First-principles data

According to hybrid DFT (HSE06), TiPtSe2Te2 (P-3m1) (at 1 GPa) has a calculated band gap of 0.00 eV.
At the DFT (PBEsol) level, Sc₂PBr (P4/mmm, #123) (8 GPa) shows a change in volume of -7.366 %.
At the DFT (PBE) level, TbNi₄Si (Cmmm, #65) (-1% (001) biaxial strain) shows a density of states within about 0.2 eV of the Fermi level of 1.395 states/eV per atom, a spin polarisation near the Fermi level of -56.63 %, a largest spin moment on one atom of 5.805 μB, an energy relative to the unstrained cell of 2.152 meV/atom and a mean in-plane stress, positive in tension of -2.606 GPa.
According to DFT (r2SCAN), brookite titanium(IV) oxide (Pbca, #61) (+3% (100) biaxial strain) (remark: without LO-TO splitting) has a highest zone-center phonon frequency of 819 cm⁻¹. In experiments on unstrained TiO2 (rutile, P42/mnm), the highest zone-centre phonon is 826 cm⁻¹ (Raman).
According to optB86b-vdW, KCu3MnS4 (P-43m) has a net magnetic moment of 0.33 μB per atom.
At the DFT (PBEsol) level, VHf₂TaO₈ (Cmm2, #35) shows a volume of 11.6 Å³ per atom.
According to MACE-MPA-0 (machine-learned potential), SrPbSn₂O₆ (Amm2, #38) has a shear modulus (Hill average) of 73.11 GPa and a Young's modulus (Hill average) of 183.0 GPa.
At the DFT (r2SCAN) level, kyanite (Al₂SiO₅) (P1̄, #2) shows a lattice constant a of 5.568 Å, a lattice constant b of 7.123 Å, a lattice constant c of 7.850 Å, a density of 3.671 g/cm³, a mean distance to the nearest neighbour of 1.717 Å and a shortest distance from Al to another atom of 1.819 Å. Experimentally, it has a = 7.126, b = 7.852, c = 5.572 Å (single crystal, single-crystal X-ray diffraction, on the paper's own axes) and a density of 3.62 g/cm³ (kyanite, single crystal).
According to DFT (PBEsol), SrLaFe₂O₆ (P4/mmm, #123) (uniaxial strain ε = -1% along [001]) has a lattice constant a of 3.814 Å, a lattice constant c of 7.544 Å, a density of 6.571 g/cm³, a mean distance to the nearest neighbour of 2.046 Å, a shortest distance from La to its first shell of neighbours of 2.633 Å and a longest distance from La to its first shell of neighbours of 2.697 Å.
At the DFT (PBE) level, CuPt-ordered In₂PAs (R3m, #160) (-1.5% (0001) biaxial strain) shows a strain normal to the (0001) plane of 0.859 %.
According to SevenNet-l3i5 (machine-learned potential), VGeSn (Fdd2, #43) (remark: without LO-TO splitting) has a highest zone-center phonon frequency of 273 cm⁻¹.
According to DFT (PBEsol), WSi₂C₃ (P3m1, #156) has a density of states within about 0.4 eV of the Fermi level of 0.263 states/eV per atom.
At the SevenNet-0 (machine-learned potential) level, TaNbAs₂P₂ (Cm, #8) (uniaxial strain ε = +1% along [001]) shows a volume of 17.5 Å³ per atom.
According to DFT (PBEsol), HgZn2SeTe2 (Imm2) has a calculated smallest direct gap of 0.196 eV.
At the DFT (PBE) level, CaCu5-type LaCo₅ (P6/mmm, #191) shows a volume of 14.5 Å³ per atom. As measured, it has a volume of 14.96 Å³/atom (diffraction).
According to DFT (r2SCAN), Ga3AlN4 (Cm) has a mean electron effective mass of 0.22 electron masses.